Calculated properties

compound, space group, case, theory, result, experiment
trigonal Ga₆SbAs₅, P31m, -, DFT-r2SCAN, lattice constant a 7.015 Å; lattice constant c 6.678 Å, -
stannite-type ZnCu₂GeS₄, -, "Cu-site vanadium, 1-in-10 replacement", DFT-r2SCAN, lattice constant a 5.304 Å; lattice constant c 10.72 Å; mean distance from the doped site to its 4 nearest neighbours 2.280 Å; change in volume per atom 1.856 %, -
MnFe5Ni6, P4/mmm, -, DFT-PBEsol, lattice constant a 2.457 Å; lattice constant c 21.27 Å, -
trigonal Sc₉Mg₃O₂, P3̄m1, "Mg-site Cd (Cd_Mg) (site 2 of 2), 1-in-6 replacement", DFT-r2SCAN, lattice constant a 6.380 Å; lattice constant c 7.820 Å; mean distance from the doped site to its 12 nearest neighbours 3.185 Å; change in volume per atom -0.817 %, -
Ru3CoAl4, I4/mmm, -, DFT-r2SCAN, lattice constant a 4.163 Å; lattice constant c 11.83 Å; density 7.612 g/cm³; mean distance to the nearest neighbour 2.544 Å; shortest distance between two atoms 2.537 Å, -
FeB-type ZrGe, -, "Ge-site Ga (Ga_Ge), 1-in-16 replacement", DFT-r2SCAN, lattice constant a 7.118 Å; lattice constant b 3.908 Å; lattice constant c 5.411 Å; mean distance from the doped site to its 9 nearest neighbours 2.795 Å; change in volume per atom 0.069 %, -
ordered GeS₀.₂₅Se₀.₇₅, -, two-dimensional (2D) nanosheet, DFT-PBEsol, lattice constant a 3.897 Å; lattice constant b 8.124 Å; height between the outermost atoms 2.654 Å, -
Ta3WIr4, Pmmm, "Pd substituting for Ir (next to 4 Ir, 6 Ta and 2 W), 1 in 16", DFT-r2SCAN, lattice constant a 3.890 Å; lattice constant b 3.990 Å; lattice constant c 8.044 Å; mean distance from the doped site to its 12 nearest neighbours 2.816 Å; change in volume per atom 0.051 %, -
tetragonal Al₄Ga₃As₇, I4̄m2, "Ga-site In (In_Ga) (site 1 of 2), 1-in-6 replacement", DFT-r2SCAN, lattice constant a 4.036 Å; lattice constant c 39.89 Å; mean distance from the doped site to its 4 nearest neighbours 2.599 Å; change in volume per atom 1.631 %, -
tetragonal ZnCu₃, I4/mmm, "Cu-site Au (Au_Cu) (site 2 of 2), 1-in-24 replacement", DFT-r2SCAN, lattice constant a 3.616 Å; lattice constant c 7.421 Å; mean distance from the doped site to its 12 nearest neighbours 2.642 Å; change in volume per atom 1.837 %, -
trigonal ordered In₀.₈₇₅Al₀.₁₂₅N, P3m1, -, DFT-r2SCAN, lattice constant a 3.493 Å; lattice constant c 22.68 Å, -
TaNbN2, Imm2, "Zr substituting for Nb, 11.1% Zr", DFT-r2SCAN, lattice constant a 2.905 Å; lattice constant b 2.909 Å; lattice constant c 10.33 Å; mean distance from the doped site to its 6 nearest neighbours 2.282 Å; change in volume per atom 0.599 %, -
orthorhombic FeCu₂SiS₄, Pmn2₁, -, DFT-r2SCAN, lattice constant a 7.388 Å; lattice constant b 6.341 Å; lattice constant c 6.107 Å, "a = 7.416, b = 6.412, c = 6.14 Å (single crystal, 295 K, single-crystal X-ray diffraction, on the paper's own axes)"
tetragonal GaZn₂Ru₄Ge, P4/mmm, "Ge-site Si (Si_Ge), 1-in-4 replacement", DFT-r2SCAN, lattice constant a 4.220 Å; lattice constant c 5.976 Å; mean distance from the doped site to its 8 nearest neighbours 2.533 Å; change in volume per atom -0.548 %, -
monoclinic Ga₂S₂Se, C2/m, -, rev-vdW-DF2, lattice constant a 6.247 Å; lattice constant b 3.609 Å; lattice constant c 9.054 Å; density 4.724 g/cm³; mean distance to the nearest neighbour 2.449 Å; mean distance from Se to its 6 nearest neighbours 2.767 Å, -
tetragonal Zn₄YMg₈, I4/mmm, "Mg-site Cu (Cu_Mg) (14-fold site), 1-in-32 replacement", DFT-r2SCAN, lattice constant a 9.697 Å; lattice constant c 5.392 Å; mean distance from the doped site to its 14 nearest neighbours 3.072 Å; change in volume per atom -1.199 %, -
cubic GaNiFeMn, F4̄3m, "Ga-site Hg (Hg_Ga), 1-in-8 replacement", DFT-r2SCAN, lattice constant a 5.762 Å; mean distance from the doped site to its 8 nearest neighbours 2.592 Å; change in volume per atom 2.340 %, -
orthorhombic PdCs₂Te₂, Pbam, -, DFT-r2SCAN, lattice constant a 7.002 Å; lattice constant b 13.43 Å; lattice constant c 4.098 Å, -
ZrI3, P63/mcm, "Te substituting for I, 16.7% Te", r²SCAN+D3(BJ), lattice constant a 7.279 Å; lattice constant c 6.726 Å; mean distance from the doped site to its 2 nearest neighbours 2.778 Å; change in volume per atom 0.769 %, -
Zr4GaSb, P4/mcc, -, DFT-r2SCAN, lattice constant a 6.772 Å; lattice constant c 5.644 Å, -
orthorhombic ordered GaP₀.₇₅As₀.₂₅, Cmc2₁, "As-site Ge (Ge_As), 1-in-4 replacement", DFT-r2SCAN, lattice constant a 7.716 Å; lattice constant b 13.47 Å; lattice constant c 6.421 Å; mean distance from the doped site to its 4 nearest neighbours 2.417 Å; change in volume per atom 0.058 %, -
tetragonal Al₄Ga₃AuBa₂, P4̄m2, "Ba-site La (La_Ba), 1-in-8 replacement", DFT-r2SCAN, lattice constant a 4.506 Å; lattice constant c 11.01 Å; mean distance from the doped site to its 16 nearest neighbours 3.464 Å; change in volume per atom -1.405 %, -
trirutile Ta₂MgO₆, -, "O-site Ge (Ge_O) (site 1 of 2), 1-in-24 replacement", DFT-HSE06, lattice constant a 4.776 Å; lattice constant c 9.362 Å; mean distance from the doped site to its 3 nearest neighbours 2.587 Å; change in volume per atom 4.211 %, -
2H-TaSe₂, -, "Se-site N (N_Se), 1-in-16 replacement", r²SCAN+D3(BJ), lattice constant a 3.421 Å; lattice constant c 12.99 Å; mean distance from the doped site to its 3 nearest neighbours 2.019 Å; change in volume per atom -1.431 %, -